Simulation summary

## ferroelectric LiTaO3 in R3c
DFT-PBE results
density: 7.225 g/cm³
mean distance to the nearest neighbour: 1.956 Å
lattice constant a: 5.193 Å
lattice constant c: 13.93 Å
mean distance from Ta to its 3 nearest neighbours: 1.929 Å
experiment: density 7.5 g/cm³ (single crystal), a = 5.153, c = 13.78 Å (rhombohedral perovskite)

## CrFeCN in P3m1, 4 + 4 superlattice
DFT-PBE results
density: 5.711 g/cm³
mean distance to the nearest neighbour: 1.931 Å
lattice constant a: 3.343 Å
lattice constant c: 16.09 Å
mean distance from N to its 4 nearest neighbours: 1.949 Å
mean distance from C to its 4 nearest neighbours: 1.937 Å

## orthorhombic AlGaSb2 in C222
DFT-r2SCAN results
density: 6.012 g/cm³
mean distance to the nearest neighbour: 2.813 Å
lattice constant a: 3.187 Å
lattice constant b: 7.671 Å
lattice constant c: 7.687 Å
mean distance from Al to its 6 nearest neighbours: 2.926 Å

## tetragonal MgGeAs2 in I-42d
DFT-r2SCAN results
density: 4.158 g/cm³
mean distance to the nearest neighbour: 2.482 Å
lattice constant a: 5.957 Å
lattice constant c: 11.11 Å
mean distance from Mg to its 4 nearest neighbours: 2.612 Å

## NaAgSe in P4/mmm, 2 + 2 superlattice
DFT-r2SCAN results
density: 4.948 g/cm³
mean distance to the nearest neighbour: 2.829 Å
lattice constant a: 4.671 Å
lattice constant c: 12.91 Å
mean distance from Na to its 4 nearest neighbours: 2.892 Å
mean distance from Ag to its 4 nearest neighbours: 2.788 Å

## trigonal SnPtSSeTe2 in P3m1, 1 + 1 superlattice
PBE+D3(BJ) results
density: 7.974 g/cm³
mean distance to the nearest neighbour: 2.687 Å
lattice constant a: 3.946 Å
lattice constant c: 10.50 Å
mean distance from Pt to its 6 nearest neighbours: 2.621 Å
mean distance from Sn to its 6 nearest neighbours: 2.810 Å

## monoclinic Mg3Sn3S4Se2 in P2/c, 2 + 2 superlattice
DFT-PBE results
density: 4.335 g/cm³
mean distance to the nearest neighbour: 2.673 Å
lattice constant a: 9.693 Å
lattice constant b: 8.133 Å
lattice constant c: 6.955 Å
β of the conventional cell: 91.85 °

## monoclinic Cu4O2SeS in P2_1, 2 + 2 superlattice
DFT-PBEsol results
density: 5.827 g/cm³
mean distance to the nearest neighbour: 2.048 Å
lattice constant a: 5.705 Å
β of the conventional cell: 91.22 °
mean distance from Se to its 4 nearest neighbours: 2.358 Å
mean distance from S to its 4 nearest neighbours: 2.244 Å

## Sc2NbVSi4 in Pm, 1 + 1 superlattice
DFT-PBE results
density: 4.469 g/cm³
mean distance to the nearest neighbour: 2.517 Å
lattice constant a: 5.124 Å
lattice constant b: 3.653 Å
lattice constant c: 6.870 Å
β of the conventional cell: 90.40 °

## monoclinic InGaAl2AsP2Sb in Pm, 3 + 3 superlattice
DFT-PBEsol results
density: 4.260 g/cm³
mean distance to the nearest neighbour: 2.444 Å
lattice constant a: 7.071 Å
lattice constant b: 4.093 Å
lattice constant c: 20.09 Å
β of the conventional cell: 90.02 °

## tetragonal Al2AsBi in P-4m2
DFT-PBEsol results
density: 5.176 g/cm³
mean distance to the nearest neighbour: 2.560 Å
lattice constant a: 4.243 Å
lattice constant c: 6.022 Å
mean distance from As to its 4 nearest neighbours: 2.516 Å

## trigonal LaYBr3Cl3 in P3, 2 + 2 superlattice
DFT-PBEsol results
density: 4.466 g/cm³
mean distance to the nearest neighbour: 2.869 Å
lattice constant a: 7.648 Å
lattice constant c: 8.425 Å
mean distance from Cl to its 3 nearest neighbours: 2.891 Å
mean distance from Br to its 3 nearest neighbours: 3.015 Å

## trigonal Zn2SeS in P3m1, 4 + 4 superlattice
DFT-PBEsol results
density: 4.836 g/cm³
mean distance to the nearest neighbour: 2.363 Å
lattice constant a: 3.882 Å
lattice constant c: 25.45 Å
mean distance from S to its 4 nearest neighbours: 2.347 Å
mean distance from Se to its 4 nearest neighbours: 2.415 Å

## PtPdGe2 in Pmc21
DFT-PBE results
density: 11.10 g/cm³
mean distance to the nearest neighbour: 2.512 Å
lattice constant a: 3.690 Å
lattice constant b: 6.247 Å
lattice constant c: 5.800 Å
mean distance from Ge to its 8 nearest neighbours: 2.715 Å

## triclinic Y2TaNbO8 in P-1, 2 + 2 superlattice
DFT-PBEsol results
density: 6.651 g/cm³
mean distance to the nearest neighbour: 1.971 Å
lattice constant a: 5.098 Å
lattice constant b: 5.407 Å
lattice constant c: 10.57 Å
mean distance from Nb to its 4 nearest neighbours: 1.914 Å

## tetragonal CdMgO2 in P-4m2
DFT-PBEsol results
density: 5.053 g/cm³
mean distance to the nearest neighbour: 2.036 Å
lattice constant a: 3.378 Å
lattice constant c: 4.858 Å
mean distance from Mg to its 4 nearest neighbours: 1.987 Å

## rocksalt ZnS in Fm-3m
DFT-r2SCAN results
density: 4.985 g/cm³
mean distance to the nearest neighbour: 2.532 Å
lattice constant a: 5.063 Å
mean distance from Zn to its 6 nearest neighbours: 2.532 Å
experiment: ZnS (phase not stated): density 4.06 g/cm³ (single crystal, synthetic)

## monoclinic Ag2InSn in P2/m, 3 + 3 superlattice
DFT-PBEsol results
density: 9.068 g/cm³
mean distance to the nearest neighbour: 2.906 Å
lattice constant a: 4.874 Å
lattice constant b: 9.594 Å
lattice constant c: 5.713 Å
β of the conventional cell: 112.5 °

## rhombohedral HgZnS2 in R3m
DFT-PBE results
density: 5.852 g/cm³
mean distance to the nearest neighbour: 2.417 Å
lattice constant a: 4.029 Å
lattice constant c: 19.99 Å
mean distance from S to its 4 nearest neighbours: 2.483 Å

## TaMoSe2S2 in P-6m2, 2 + 2 superlattice
rev-vdW-DF2 results
density: 6.926 g/cm³
mean distance to the nearest neighbour: 2.508 Å
lattice constant a: 3.307 Å
lattice constant c: 12.63 Å
mean distance from Se to its 3 nearest neighbours: 2.571 Å
mean distance from S to its 3 nearest neighbours: 2.445 Å

## orthorhombic SrSeS in Cmme, 2 + 2 superlattice
DFT-r2SCAN results
density: 3.788 g/cm³
mean distance to the nearest neighbour: 2.538 Å
lattice constant a: 5.828 Å
lattice constant b: 10.26 Å
lattice constant c: 11.65 Å
mean distance from S to its nearest neighbour: 2.136 Å

## Pb2Sn2S2TeSe in Pm, 3 + 3 superlattice
DFT-PBEsol results
density: 7.068 g/cm³
mean distance to the nearest neighbour: 2.906 Å
lattice constant a: 7.340 Å
lattice constant b: 12.77 Å
lattice constant c: 7.366 Å
β of the conventional cell: 109.7 °

## trigonal AlGaB2P4 in P3m1, 2 + 2 superlattice
DFT-PBEsol results
density: 3.208 g/cm³
mean distance to the nearest neighbour: 2.077 Å
lattice constant a: 3.488 Å
lattice constant c: 23.80 Å
mean distance from Ga to its 4 nearest neighbours: 2.268 Å
mean distance from Al to its 4 nearest neighbours: 2.290 Å

## HfZrS2TeSe in Pm, 2 + 2 superlattice
PBE+D3(BJ) results
density: 6.075 g/cm³
mean distance to the nearest neighbour: 2.614 Å
lattice constant a: 6.409 Å
lattice constant b: 3.710 Å
lattice constant c: 12.43 Å
β of the conventional cell: 91.89 °

## KNaAu2 in P4/mmm
DFT-PBE results
density: 7.043 g/cm³
mean distance to the nearest neighbour: 3.156 Å
lattice constant a: 3.776 Å
lattice constant c: 7.540 Å
mean distance from K to its 14 nearest neighbours: 3.615 Å

## tetragonal YRhAs in I4_1md
DFT-r2SCAN results
density: 7.424 g/cm³
mean distance to the nearest neighbour: 2.624 Å
lattice constant a: 3.974 Å
lattice constant c: 15.11 Å
mean distance from Y to its 12 nearest neighbours: 3.122 Å

## monoclinic Sn2TeSSe2 in Cm, 1 + 1 superlattice
PBE+D3(BJ) results
density: 5.837 g/cm³
mean distance to the nearest neighbour: 2.714 Å
lattice constant a: 13.78 Å
lattice constant b: 3.867 Å
lattice constant c: 6.692 Å
β of the conventional cell: 117.7 °

## orthorhombic MnFeCo2Pd2Ni2 in Pmmm, 2 + 2 superlattice
DFT-PBEsol results
density: 9.777 g/cm³
mean distance to the nearest neighbour: 2.536 Å
lattice constant a: 3.584 Å
lattice constant b: 3.590 Å
lattice constant c: 14.75 Å
mean distance from Fe to its 12 nearest neighbours: 2.553 Å

## hexagonal HfZrCN in P-6m2, 2 + 2 superlattice
DFT-PBE results
density: 9.882 g/cm³
mean distance to the nearest neighbour: 2.286 Å
lattice constant a: 3.224 Å
lattice constant c: 11.04 Å
mean distance from N to its 6 nearest neighbours: 2.335 Å
mean distance from C to its 6 nearest neighbours: 2.301 Å

## Zn2C2Co3Ni3 in R-3m, 1 + 1 superlattice
DFT-PBE results
density: 7.995 g/cm³
mean distance to the nearest neighbour: 2.027 Å
lattice constant a: 5.306 Å
lattice constant c: 12.97 Å
mean distance from Ni to its 2 nearest neighbours: 1.890 Å
mean distance from Co to its 2 nearest neighbours: 1.860 Å

## Li2AgAuPd2O4 in Pmm2, 2 + 2 superlattice
DFT-PBE results
density: 7.694 g/cm³
mean distance to the nearest neighbour: 2.072 Å
lattice constant a: 3.006 Å
lattice constant b: 4.442 Å
lattice constant c: 19.25 Å
mean distance from Ag to its 2 nearest neighbours: 2.243 Å

## epsilon-HfH2 in I4/mmm
DFT-PBEsol results
density: 11.84 g/cm³
mean distance to the nearest neighbour: 2.028 Å
lattice constant a: 3.463 Å
lattice constant c: 4.220 Å
mean distance from Hf to its 8 nearest neighbours: 2.028 Å
experiment: density 11.4 g/cm³ (tetragonal, 298 K), a = 3.461, c = 4.395 Å (diffraction)